Computed values

Compound	Symmetry	Case	Functional	Remark	Result	experiment
Ag4CuNiSn2	Pm	-	r2SCAN	-	near-Fermi-level density of states (DOS, window half-width ≈ 0.2 eV) 0.339 states/eV per atom	-
Y₂NiZnO₆	R3̄	-	HSE06	-	calculated band gap E_g 2.60 eV	-
Cr₂O₃	Immm	spins up-up-down	HLE17	-	maximum local spin moment 2.979 μ_B	Cr2O3 (R-3c): ordered moment 2.48 μB (for Cr, spherical neutron polarimetry)
C₁₆H₂₈CuN₂O₂	C2/c	-2.25% biaxial strain in the (100) plane	mBEEF	-	maximum local spin moment 0.629 μ_B	-
CaFeTeO₆	P312	spins up-up-down	B3PW91	-	net magnetic moment μ 0.07 μB/atom	-
TiIr	P4/mmm	-	r2SCAN+rVV10	-	near-Fermi-level density of states (DOS, window half-width ≈ 0.2 eV) 0.874 states/eV per atom; average Fermi velocity 4.494 10⁵ m/s	-
L10 CoPt	-	-1.5% biaxial strain in the (001) plane	OFR2	-	net magnetic moment μ 1.10 μB/atom	unstrained CoPt (P4/mmm): net moment 1.2 μB/atom
Ni₂AuZn	P4/mmm	-	PET-OMat-S (machine-learned potential)	-	G_VRH 47.71 GPa; Young's modulus (Voigt–Reuss–Hill average) 129.7 GPa; elastic stiffness c11 206.6 GPa; elastic stiffness c12 106.3 GPa; elastic stiffness c13 146.2 GPa; elastic stiffness c33 175.7 GPa	-
Pd₂Co₃Ni₂	R3m	-	r2SCAN	-	density 9.953 g/cc; mean nearest-neighbor separation 2.495 Å; lattice constant a 2.584 Å; unit-cell parameter c 43.87 Å; Pd-site bond length averaged over the 12 nearest neighbours 2.616 Å	-
SiSb₄Te₇	P3̄m1	-	LDA	doubtful: the gap is so narrow that the bands may be inverted	hole effective mass (harmonic mean over directions) 0.074 mₑ	-
L10 PtFe	-	-	PBEsol	not the ground state	lattice constant a 2.701 Å; unit-cell parameter c 3.650 Å; density 15.65 g/cc; mean nearest-neighbor separation 2.642 Å	a = 2.724, c = 3.72 Å (diffraction); PtFe (tetraferroplatinum, P4/mmm): density 15.07 g/cm³
TiCrN	P4/nmm	-	r2SCAN	-	lattice constant a 2.950 Å; unit-cell parameter c 7.089 Å; density 6.131 g/cc; mean nearest-neighbor separation 2.011 Å	-